Simulation summary

orthorhombic PdTaTiV5 [No. 71] was studied in PET-OMat-S (machine-learned potential), where its compression modulus equals 169 GPa.
Experimentally, GeI4 (Pa-3) at ambient pressure has a volume of 42.02 Å³/atom (diffraction). Within rVV10, tetragonal GeI4 [No. 121] (at 6 GPa) is found to have a V/N of 32.8 Å3/atom.
Within HSE06, tetragonal ordered TaW0.8Mo0.2 [No. 123] (+3% uniaxial strain along [110], other dimensions held) is found to have a density of states within about 0.2 eV of the Fermi energy of 0.626 states/eV per atom, a strain energy per atom of 15.73 meV atom⁻¹ and a uniaxial stress (tension positive) of 9.518 GPa.
Within EAM (force field), L1₁-ordered CuPt is found to have a compression modulus of 190 GPa.
Within AM05, Y2Cu2Ge [Cmmm] is found to have a calculated band gap Eg of 0.00 eV.
Within LDA, cubic AsTe [No. 225] (+1.2% shear strain between [001] and [110]) (remark: doubtful: the k-mesh, or the interpolation on it, may be too coarse) is found to have a strain energy per atom of 0.031 meV atom⁻¹ and a σ_shear of 0.063 GPa.
Within MN12-SX, α-CF4 [C2/c] (at 4 GPa) is found to have a calculated lowest direct bandgap of 12.78 eV.
Within BLYP, La2Al2Ge [Cmcm] is found to have a calculated band gap Eg of 0.00 eV.